Calculated properties

Experiment gives IrMn (P4/mmm) a volume of 13.53 Å³/atom (diffraction). Calculations on IrMn (space group P4/mmm) with SevenNet-l3i5 (machine-learned potential) yield a V/N of 13.0 Å3/atom. In the lab, Sn (Fd-3m) shows a volume of 34.19 Å³/atom (diffraction). With rVV10, we obtain for α-Sn (space group Fd-3m) a V/N of 37.4 Å3/atom. Experimentally, InN (P63mc) has a volume of 15.39 Å³/atom (diffraction). Calculations on indium(III) nitride (InN) (space group P-6m2, hexagonal) (initialized in the P-6m2 phase) with DFT (LDA) yield a V/N of 15.0 Å3/atom. Calculations on Ga3P2As (space group Imm2, orthorhombic) (+2.4% uniaxial strain parallel to [001]) with PET-OMAD-S+D3(BJ) (machine-learned potential) yield a V/N of 20.5 Å3/atom. With DFT-PBEsol, we obtain for MoW2 (space group Fmmm, orthorhombic) a V/N of 15.6 Å3/atom. With DFT-PBE, we obtain for HfZrO4 (space group P-4m2) a V/N of 11.4 Å3/atom. Experiment gives unstrained TiN (Fm-3m) a volume of 9.49 Å³/atom (diffraction). Calculations on rocksalt titanium mononitride (space group Fm-3m, cubic) ((001)-plane biaxial strain: +1.2%) with MEAM (force field) yield a V/N of 9.8 Å3/atom. With MACE-MPA-0 (machine-learned potential), we obtain for KScNb2O6 (space group Amm2) a V/N of 13.5 Å3/atom.